Calculated properties

- brucite (H2MgO2): GW (G0W0 from PBE) theoretical lowest direct bandgap 7.615 eV
- c-boron phosphide, -0.75% strain applied along the [111] axis: WC theoretical lowest direct bandgap 3.300 eV [observed: BP (F-43m): smallest direct gap 4.25 eV (film, photo- and electroreflectance)]
- wurtzite indium phosphide [P63mc, No. 186]: rVV10 theoretical lowest direct bandgap 0.261 eV [observed: InP (P63mc): band gap 1.42 eV (nanostructure, 300 K, photoluminescence)]
- defect chalcopyrite cadmium gallium selenide: HSE06@PBE theoretical lowest direct bandgap 2.263 eV [observed: smallest direct gap 2.43 eV (direct, optical absorption)]
- half-Heusler GePdTi: GW (G0W0 from PBE) theoretical lowest direct bandgap 1.868 eV
- zinc-blende gallium phosphide [F-43m, No. 216]: B3LYP theoretical lowest direct bandgap 3.061 eV [observed: smallest direct gap 2.78 eV (zincblende, 300 K, at zone centre)]
- orthorhombic GaN3Sc2 [Immm, No. 71], in the unit cell of Sc2InN3: mBJ theoretical lowest direct bandgap 2.558 eV
- LiBC [P63/mmc], at 3 GPa: HSE06@PBE theoretical lowest direct bandgap 1.965 eV
- tetragonal HgMg2SSe2 [I-4m2, No. 119], in the unit cell of Cd2HgSSe2: HSE06@PBE theoretical lowest direct bandgap 1.799 eV
- zircon-type yttrium arsenate [I41/amd, No. 141]: r²SCAN+rVV10 theoretical lowest direct bandgap 4.505 eV
- cubic rubidium sulfide, ε_biax = -1.2% in the (110) plane: HSE06 theoretical lowest direct bandgap 3.502 eV
- tetragonal Al4As3N [I-42m, No. 121]: HSE06@PBE theoretical lowest direct bandgap 1.443 eV
- trigonal BeS2Zn [P3m1, No. 156], ε_biax = +1.5% in the (0001) plane: MS2 theoretical lowest direct bandgap 3.729 eV
- diamond cubic Si [Fd-3m], at 1.5 GPa: HSE06 theoretical lowest direct bandgap 3.328 eV [observed: Si (Fd-3m) at ambient pressure: smallest direct gap 3.5 eV (single crystal, approximate)]
- cubic boron arsenide [F-43m, No. 216]: GFN1-xTB (tight binding) theoretical lowest direct bandgap 3.498 eV [observed: smallest direct gap 4.12 eV (298 K, ellipsometry)]
- tetragonal CdSSe2Zn2 [I-4m2, No. 119], in the unit cell of MgZn2SSe2: optB88-vdW theoretical lowest direct bandgap 1.223 eV
- trigonal AlN3Sc2 [P-3m1, No. 164]: optB88-vdW theoretical lowest direct bandgap 1.892 eV
- cubic BaSnO3 [Pm-3m], at 10 GPa: GW (G0W0 from PBE) theoretical lowest direct bandgap 3.587 eV [observed: BaSnO3 (cubic perovskite, Pm-3m) at ambient pressure: smallest direct gap 3.1 eV (single crystal, optical transmission)]
- ScGaN2 [P3m1], +3% biaxial strain in the (0001) plane: GGA-PBEsol theoretical lowest direct bandgap 1.419 eV
- tetragonal InRbTe2 [I4/mcm, No. 140]: GGA-PBEsol theoretical lowest direct bandgap 1.301 eV
- InAl2P3 [P3m1], on the lattice of GaAl2P3: HSE06@PBE theoretical lowest direct bandgap 3.063 eV
- LiTaF6 [R-3]: GGA-PBE theoretical lowest direct bandgap 6.208 eV
- rock-salt strontium selenide [Fm-3m, No. 225]: GGA-PBEsol theoretical lowest direct bandgap 2.627 eV [observed: smallest direct gap 4.47 eV (NaCl structure, 2 K, at X)]
- SiC [P3m1], +1.5% biaxial strain in the (0001) plane: PBE0@PBE theoretical lowest direct bandgap 4.037 eV [observed: unstrained SiC (3C, F-43m): smallest direct gap 6.0 eV (298 K)]
- NaCl-type strontium telluride, pressurized to 1 GPa: MS2 theoretical lowest direct bandgap 2.742 eV [observed: SrTe (Fm-3m) at ambient pressure: smallest direct gap 3.6 eV (optical spectroscopy)]
- tetragonal AsB2N [P-4m2, No. 115], +2% equibiaxial strain in (001), other strain components zero: HSE06 theoretical lowest direct bandgap 0.860 eV
- cubic beryllium carbide [Fm-3m, No. 225]: GW (G0W0 from PBE) theoretical lowest direct bandgap 5.291 eV
- trigonal Au3CsS2 [P-3m1, No. 164]: WC theoretical lowest direct bandgap 1.970 eV
- anti-CdCl2-type Cs2O [R-3m], at 1.5 GPa: mBJ theoretical lowest direct bandgap 3.483 eV [observed: Cs2O (R-3m) at ambient pressure: smallest direct gap 2.2 eV (powder, 4.2 K, optical absorption)]
- Al2BAs3 [I-4m2]: HSE06@PBE theoretical lowest direct bandgap 1.572 eV
- beta-lead fluoride: GW (G0W0 from PBE) theoretical lowest direct bandgap 6.554 eV [observed: band gap 5.0 eV (CaF2 type, approximate)]
- trigonal As2Be2Ca [P-3m1, No. 164]: HSE06@PBE theoretical lowest direct bandgap 2.275 eV